DFT results

* Hf5C3Sn2 (C2/m), neutral Sn monovacancy (V_Sn), 30-atom cell, from the pure elements: hybrid DFT (HSE06) (remark: doubtful: it includes the strain energy of another functional's geometry) formation energy 2.72 eV
* Ta3Nb2Se4 (Cm): DFT (r2SCAN) volume 18.7 Å³/atom
* RbKAg2Te2(11-20) surface (P-3m1), 9.5 Å film: DFT (PBEsol) theoretical band gap 1.62 eV
* InAl4N4As (I-4): mBEEF hole mass (harmonic mean over directions) 1.945 m_e
* beta-dichromium nitride, Cu on the Cr site (Cu_Cr), 1 in 18: r²SCAN+rVV10 density of states within about 0.4 eV of the Fermi level 0.966 states/eV per atom
* Mo3WOs2Te8 (P1): r²SCAN+rVV10 (remark: doubtful: it includes the strain energy of another functional's geometry) formation energy -0.24 eV/atom
* alpha-PbO2-type germanium dioxide, Cu on the Ge site (Cu_Ge), 1 in 8: DFT (r2SCAN) lattice constant a 4.313 Å, lattice constant b 5.351 Å, lattice constant c 4.773 Å, mean distance from the doped site to its 6 nearest neighbours 1.933 Å, change in volume per atom 0.587 %
* La2Pd2O5 (P42/m): hybrid DFT (HSE06) lattice constant a 6.696 Å, lattice constant c 5.604 Å [experimental value: a = 6.703, c = 5.63 Å (diffraction)]
* B2 ScAg(110) surface (Pm-3m), 7.2 Å film: DFT (LDA) work function 3.20 eV
* Ru3Pt2Ni(010) surface (Cm), 8.1 Å film: DFT (PBEsol) surface energy 3.01 J/m2
* MnRhAs (P63mc): DFT (PBEsol) magnetic moment 1.12 μB/atom
* monoclinic sodium antimony disulfide(001) surface, 11.3 Å film: DFT (r2SCAN) theoretical band gap 1.07 eV [experimental value: NaSbS2 (C2/c): optical gap = 1.73 eV (at room temperature, by diffuse reflectance, on a powder)]